Task: estimate the r²SCAN result for antiperovskite Ni3CdC (Pm-3m).
Answer: bulk modulus 203 GPa

Task: estimate the r2SCAN+rVV10 result for Pb₅Bi₄ (P2₁/m, #11).
Answer: computed band gap 0.00 eV

Task: estimate the PBEsol ΔSCF, scaled to measurement result for Sr2BN2I (P21/m).
Answer: estimated energy of Ce³⁺'s lowest 4f-5d absorption 2.93 eV

Q: What does r²SCAN give for FeRh₆Al₃(100) surface (P2₁/m, #11)?
A: The work function is 4.38 eV.

Task: estimate the r2SCAN+rVV10 result for CaGa₂I₆ (R3̄, #148).
Answer: energy of formation -0.94 eV/atom

Task: estimate the r2SCAN+rVV10 result for Sc₂InN(101̄0) surface (P6₃/mmc, #194).
Answer: work function 3.55 eV

Task: estimate the G0W0 from r2SCAN result for Ba3SbBO3 (P63/mmc).
Answer: computed band gap by G0W0 2.98 eV

Task: estimate the r²SCAN result for HfTa4Mo5 (R-3m) (remark: 62% if the elements aren't told apart).
Answer: share of the equilibrium shape on its main form of face 34 %